Calculated properties

Calculations on Au2Ga2Te3Se in #5 (biaxial ε∥ = -2.4%, (001) plane) with PBEsol yield a calculated energy band gap of 0.00 eV.
With PET-MAD-S 1.6 (machine-learned potential), we obtain for YHfP2 in #12 a volume of 20.1 A^3/atom.
Calculations on LiZn2InO4 in I-42m with r2SCAN+D3(BJ) yield a volume of 12.1 A^3/atom.
With HSE06, we obtain for CdZrCu4 in #216 a lowest optical phonon frequency at Γ (imaginary shown as negative) of 109.5 cm⁻¹.
Calculations on 4H-SiC in #186 with PET-MAD-S 1.6 (machine-learned potential) yield an orientation-averaged phonon thermal conductivity at 300 K of 396.6 W/m-K, a lattice thermal conductivity perpendicular to the c axis at 300 K of 424.8 W/m-K, a c-axis phonon thermal conductivity κph at T = 300 K of 340.1 W/m-K and a mean κ_lat of the monoisotopic crystal at T = 300 K of 435.6 W/m-K. As measured, SiC (P63mc) has a thermal conductivity of 5 W/(cm K) (4H), a thermal conductivity of 4.8 W/(cm K) (4H, single crystal, 5e+15 carriers per cm³, in the basal plane, 298 K, n-type, steady-state temperature difference) and a thermal conductivity of 324 W/(m K) (4H, single crystal, along c, 300 K, semi-insulating).
With r2SCAN, we obtain for Sr2BiBr2 in #139 (remark: doubtful) a N(E) within ~0.2 eV of EF of 0.483 states/eV per atom.
With HSE06, we obtain for LuNbS4 in #13 a ρ_calc of 5.194 g/cm^3, an average nearest-neighbor distance ⟨dNN⟩ of 2.435 Å, an a-axis length of 6.187 Å, a unit cell dimension b of 6.552 Å, a unit-cell parameter c of 6.428 Å and a β (conventional cell) of 103.6 deg.
Calculations on rutile (TiO2) with MACE-MPA-0+D3(BJ) (machine-learned potential) yield a highest zone-center phonon frequency of the computed cell of 783.2 cm⁻¹.
With HSE12s, we obtain for CoCu2In2 in #156 (P = 4 GPa) (remark: doubtful: the cell isn't fully relaxed) a volume of 17.1 A^3/atom.
Calculations on Pb3Se4 in #55 with r2SCAN-L yield a volume of 30.5 A^3/atom.
Calculations on CoSi2 in #123 with SCAN yield a net magnetic moment μ of 0.17 μB/atom.
With r2SCAN, we obtain for Ge2BiGaTe5 in #8 (remark: without LO-TO splitting) a highest optical phonon frequency at Γ of 208 cm⁻¹.
Calculations on Mg2Ge2PSb3 in #5 with PBEsol yield a compression modulus of 48 GPa.
Calculations on Pt2Co4AlGa5 in #139 with optPBE-vdW yield a N(E) within ~0.4 eV of EF of 0.442 states/eV per atom.
With HSE06, we obtain for Ca6S5Se in C2/m a calculated energy band gap of 3.31 eV.
Calculations on V3C2N in #71 (biaxial ε∥ = +1%, (001) plane) with rVV10 yield a N(E) within ~0.2 eV of EF of 0.655 states/eV per atom.
Calculations on Mg3NiO4 in #221 (ε_[110] = +1.5%, uniaxial) with MACE-MPA-0+D3(BJ) (machine-learned potential) yield a highest zone-center phonon frequency of the computed cell of 532.6 cm⁻¹, a ΔE vs. the undeformed cell of 1.784 meV/atom and a uniaxial tensile stress (negative in compression) of 4.053 GPa.
Calculations on Mg2HgZnS4 in R3m with PBEsol yield a c13 of 43.74 GPa, a c33 of 107.1 GPa, a c44 of 16.35 GPa, a νH of 0.358, a polycrystalline longitudinal elastic wave velocity vl of 4.623 km s⁻¹ and a speed of sound (shear waves, polycrystal) of 2.173 km s⁻¹.
With TM, we obtain for TlHSe in I4mm a harmonic average of the effective mass of holes over crystal directions of 0.418 m_e.
With HSE06, we obtain for Cs2MoOF5 in I4mm (-3.6% biaxial strain in the (001) plane) an a-axis length of 6.352 Å, a unit-cell parameter c of 9.611 Å, a ρ_calc of 4.049 g/cm^3, an average nearest-neighbor distance ⟨dNN⟩ of 2.175 Å, a minimum distance from Mo to its nearest neighbors of 1.690 Å and a maximum first-shell bond length around molybdenum of 1.690 Å.
With revTPSS, we obtain for RuSn2 in #140 (biaxial ε∥ = +1.6%, (100) plane) a N(E) within ~0.2 eV of EF of 0.622 states/eV per atom.
With MACE-MPA-0 (machine-learned potential), we obtain for Sc2Ga3N5 in #44 (remark: without LO-TO splitting) a highest optical phonon frequency at Γ of 643 cm⁻¹.
With r2SCAN, we obtain for LaInOSe2 in #39 a ΔEf of -2.05 eV per atom.
Calculations on ZrNb3C2N2 in #123 with rev-vdW-DF2 yield a N(E) within ~0.2 eV of EF of 0.393 states/eV per atom.
Calculations on WB4 in #194 with PET-OMAD-S (machine-learned potential) yield a volume of 8.2 A^3/atom.
With PBE0, we obtain for AlIn3P4 in P-43m (-3% uniaxial strain along [111], other dimensions held) a calculated energy band gap of 2.76 eV. Experiment gives AlIn3P4 (alloy, P63mc) a band gap of 2.05 eV (nanostructure, 300 K, cathodoluminescence).
Calculations on Hf3S4Se2 in #156 with rVV10 yield a volume of 23.7 A^3/atom.
Calculations on spinel CdIn2O4 in Fd-3m with HSE06 yield a calculated energy band gap of 2.54 eV.
Calculations on TiAuCl6 in #2 with LDA yield a N(E) within ~0.2 eV of EF of 0.546 states/eV per atom and a largest local magnetic moment (spin contribution) of 0.000 μB.
With RS-DDH, we obtain for MgTiN2 in #59 a calculated lowest direct bandgap of 1.563 eV.
With r2SCAN, we obtain for Lu2InS in #166 a basal-plane ρe-ph at 300 K of 31.97 μΩ·cm, a c-axis ρe-ph at 300 K of 38.84 μΩ·cm, a total EPC strength λ of 0.452 and an electron mean free path at 300 K of 5.566 nm.
With HSE06, we obtain for SnSi3O8 in #12 a calculated energy band gap of 5.45 eV.